GeMoPd (P-62m), +3% biaxial strain in the (10-10) plane, other dimensions held
functional: PET-OMat-S (machine-learned potential)
ΔE vs. the undeformed cell: 32.71 meV atom⁻¹
average in-plane stress (tensile positive): 10.40 GPa

HfSi4Ti2W (Pm), +1.6% uniaxial strain along [100]
functional: DFT (PBEsol)
longest center-to-vertex distance in the Si coordination polyhedron: 2.833 angstrom
mean transverse strain ε_trans: -0.443 %

C6HfSi3Ta2 (P3m1)
functional: PET-OMAD-S (machine-learned potential)
volume: 12.5 A^3/atom

GeScSbSe4 (I-4m2)
functional: DFT-LDA
calculated electronic band gap: 0.00 eV

titanium monosilicide (TiSi) (Cmmm)
functional: PET-MAD-S 1.6 (machine-learned potential)
polycrystalline shear modulus in the Voigt-Reuss-Hill approximation: 56.44 GPa
aggregate Young's modulus Y (VRH): 148.3 GPa
Poisson's ratio (Voigt–Reuss–Hill average): 0.314
longitudinal wave speed cL in a polycrystal: 6.919 km s⁻¹
transverse sound velocity vt of the polycrystalline aggregate: 3.605 km s⁻¹
Debye temperature (elastic): 492.2 K
observed: TiSi (Pnma): Young's modulus = 264 GPa (polycrystal, nanoindentation at 50 mN)

Sn3GeSi2N8 (Pm)
functional: DFT-LDA
remark: doubtful
reciprocal of the direction-averaged inverse hole effective mass: 1.642 m0

CuGaSn (I4mm)
functional: r2SCAN+D3(BJ)
D(E) averaged from about 0.2 eV below to about 0.2 eV above EF: 0.368 states/eV per atom
average Fermi velocity: 12.17 10⁵ m/s

MgMn2S4 (Fd-3m), -3% uniaxial strain along [110]
functional: DFT-LDA
volume: 16.4 A^3/atom

NbSi4C3Ge2 (P3m1), at 9 GPa
functional: DFT (PBEsol)
a: 2.971 angstrom
unit cell dimension c: 16.84 angstrom
density: 4.985 g/cm^3
average nearest-neighbor distance ⟨dNN⟩: 2.034 angstrom
minimum first-shell coordination distance d_min of C: 1.815 angstrom
longest center-to-vertex distance in the C coordination polyhedron: 1.896 angstrom

CGa2S (P3m1)
functional: revPBE
remark: doubtful: it includes the strain energy of another functional's geometry
formation energy from the elements: -0.03 eV per atom

Ge2LaRu2 (I4/mmm), -1% biaxial strain in the (110) plane
functional: DFT (PBEsol)
D(E) averaged from about 0.2 eV below to about 0.2 eV above EF: 0.459 states/eV per atom
ΔE vs. the undeformed cell: 3.068 meV atom⁻¹
average in-plane stress (tensile positive): -2.716 GPa

aluminum selenide (Al2Se3) (R3), +1.5% biaxial strain in the (0001) plane
functional: GLLB-SC
reciprocal of the direction-averaged inverse hole effective mass: 1.518 m0